According to DFT (LDA), a sheet of VMoTe4 (space group Cm, no. 8) (1-layer-thick film) has a calculated band gap of 0.0 eV.
According to DFT-PBEsol, the (100) Zn2Ge3O8 surface (space group C2/m, no. 12) (d_slab = 9.6 Å) has a calculated band gap of 2.6 eV.
According to HSE12, the (101) ZrRb2Cl4Br2 surface (space group I4/m, no. 87) (d_slab = 17.9 Å) has a calculated band gap of 5.0 eV. In the lab, bulk ZrRb2Cl4Br2 (alloy, Fm-3m) shows an optical gap of 3.78 eV (optical band gap).
According to HISS, the (101) Au4Fe surface (space group I4/mmm, no. 139) (d_slab = 8.4 Å) has a calculated band gap of 0.0 eV.
According to DFT-PBEsol, the (101) surface of PdCo2Ge2 (space group P4/mbm) (8.8 Å film) has a calculated band gap of 0.0 eV.
At the HISS+SOC level, the (001) VSr2N3 surface (space group C2/c, no. 15) (d_slab = 18.3 Å) shows a calculated band gap of 3.1 eV.
At the DFT-HSE06 level, the (10-10) surface of Fe2Co2PtNi (space group P-3m1) (3.5 Å film) shows a calculated band gap of 0.0 eV.
According to DFT-r2SCAN, the (11-20) ZnHgSeTe surface (space group P3m1, no. 156) (d_slab = 6.4 Å) has a calculated band gap of 1.7 eV.
At the DFT-r2SCAN level, the (100) AgCaAsO4 surface (space group I-4, no. 82) (d_slab = 8.4 Å) shows a calculated band gap of 2.3 eV.
According to DFT-HSE06, the (11-20) HfLaSbO6 surface (space group P312, no. 149) (d_slab = 8.1 Å) has a calculated band gap of 4.2 eV.
According to DFT-PBEsol, the (100) Al2ZnY8 surface (space group C2/m, no. 12) (d_slab = 8.8 Å) has a calculated band gap of 0.0 eV.
At the DFT (LDA) level, a sheet of Nb3Se2 (space group I4/mmm, no. 139) (1-layer-thick film) shows a calculated band gap of 0.0 eV.